Computed values

[DFT-HSE06] AuMoTi2 (#123), (110)-oriented surface, 9.1 Å film: calculated band gap = 0.00 eV
[HSEsol] ZnLiKTe2 (#119), (100)-oriented surface, 13.0 Å film: electron affinity = 2.75 eV
[RPA@r²SCAN] Ta3Ni (Pm-3n): energy of formation = -0.03 eV per atom
[DFT (LDA)] Y3GeTe2 (#164), neutral B at an interstitial site, 24-atom cell: density of states within about 0.4 eV of the Fermi level = 0.379 states/eV per atom
[DFT-PBEsol] Au3SnBi3, (10-11) film, about 14 Å thick (on the ordered crystal's own axes), with Sb for the outermost Bi: mean distance to the nearest neighbour = 2.776 Å, height between the outermost atoms = 11.18 Å, distance from a replaced site to the nearest atom of the rest of the film = 2.680 Å
[DFT-PBEsol] PtTe2 (P-3m1), Nb substituting for Pt, 16.7% Nb (remark: doubtful: it relaxed to a cell whose proportions differ from the given one's by over 8%): density of states within about 0.4 eV of the Fermi level = 0.407 states/eV per atom
[DFT-PBEsol] TaNi2Al3 (P4/mmm): volume = 13.2 Å³ per atom
[WC] RhMg2 (#63), (001)-oriented surface, 13.4 Å film (remark: doubtful: it includes the strain energy of another functional's geometry): surface energy = 1.05 J/m²
[HSE12] RuVBaO6 (#149), (11-20)-oriented surface, 5.1 Å film (remark: not the ground state): ionization potential = 7.29 eV
[r²SCAN+SOC] Ga5Ir2Ba (#12): density of states within about 0.4 eV of the Fermi level = 0.425 states/eV per atom
[r²SCAN+D3(BJ)-ATM] Sn3TiS6Te2 (#156) (remark: doubtful): density of states within about 0.4 eV of the Fermi level = 0.258 states/eV per atom
[DFT-HSE06] Ag3AuO6 (P1): density = 7.965 g/cm³, mean distance to the nearest neighbour = 1.962 Å, lattice constant a = 3.843 Å, lattice constant b = 5.544 Å, lattice constant c = 6.670 Å, mean distance from Ag to its 4 nearest neighbours = 2.006 Å
[DFT-r2SCAN] ScNbGe, (001) film, about 7 Å thick (on the ordered crystal's own axes), with Sb for the outermost Sc: work function = 3.92 eV
[DFT-PBEsol] MnW2Ti (#129): elastic constant C33 = 428.2 GPa, elastic constant C44 = 83.90 GPa, Poisson's ratio (Hill average) = 0.333
[DFT (LDA)] Cs2Se (Fdd2), (010) surface, 14.4 Å film: ionization potential = 2.86 eV
[r²SCAN+rVV10] AuYO (#129), (100)-oriented surface, 7.6 Å film: ionization potential = 4.03 eV
[DFT-PBEsol] Cu4Co (#166), (0001)-oriented surface, 10.3 Å film: density of states within about 0.2 eV of the Fermi level = 0.555 states/eV per atom, spin polarisation near the Fermi level = -36.16 %, largest spin moment on one atom = 1.526 μB
[DFT-PBEsol] LaZnGa3 (P21/m) (remark: without LO-TO splitting): top optical phonon = 233 cm⁻¹
[r²SCAN+rVV10] Co5FeZr6 (#65), (010)-oriented surface, 20.0 Å film: work function = 4.05 eV
[r²SCAN+rVV10] CuNiZrSi2 (#119), (100)-oriented surface, 3.7 Å film: work function = 4.01 eV
[rev-vdW-DF2] NbRhSe2Te2 (#6), Sb-for-Se substitution (next to 2 Nb and 1 Rh), 1 in 8: lattice constant a = 6.191 Å, lattice constant b = 3.641 Å, lattice constant c = 6.321 Å, mean distance from the doped site to its 3 nearest neighbours = 2.758 Å, change in volume per atom = -0.237 %
[r²SCAN+rVV10] Mo2AlSiGe2 (Amm2): density of states within about 0.4 eV of the Fermi level = 0.380 states/eV per atom, energy of mixing from MoAlGe and MoSiGe in the I4mm structure = -13.10 meV/atom
[PET-OMat-S (machine-learned potential)] TbB12 (terbium dodecaboride) (#225): volume = 8.1 Å³ per atom
[vdW-DF3-opt1] K2Pt (Fm-3m), (110) surface, 10.6 Å film: electron affinity = 2.19 eV
[AM05] Y4N2Te3 (C2/m) (remark: doubtful: it includes the strain energy of another functional's geometry): energy of formation = -1.64 eV per atom
[PBE0] GdSF (P4/nmm), Bi substituting for S, 1 in 8 (remark: doubtful: the run may have ended in a false, metastable or unconverged electronic or spin state): calculated widest gap near the Fermi level = 0.928 eV, calculated gap between filled and empty levels = 0.000 eV, net spin moment of the cell = 56 μB [experiment: undoped GdSF (P4/nmm): band gap 2.53 eV (optical absorption edge)]
[DFT-PBEsol] ZnAg2CaF8 (#12): lowest optical phonon at the zone centre (negative if imaginary) = 49.76 cm⁻¹
[BEEF-vdW] CdHg4SeS4 (P1): energy of formation = -0.18 eV per atom
[DFT-r2SCAN] CdO (cadmium oxide) (#176), (0001)-oriented surface, 5.6 Å film: calculated smallest direct gap = 1.678 eV [experiment: CdO (Fm-3m): smallest direct gap 2.29 eV (polycrystal, optical, degenerate n-type, annealed at 1000 C, Burstein-shifted, photocurrent spectroscopy)]
[rVV10] SbPbF7 (#2), Sn-for-Pb substitution, 1 in 4: substitution energy = 0.34 eV
[DFT-PBEsol] CrInS3, neutral S vacancy (next to 1 Cr and 2 In) in a sheet, 20-atom cell: net spin moment of the cell = 12 μB, largest spin moment on one atom = 2.739 μB
[mBEEF] Zr2AgIn (I4/mmm), Ga substituting for In, 1 in 8: density of states within about 0.4 eV of the Fermi level = 0.914 states/eV per atom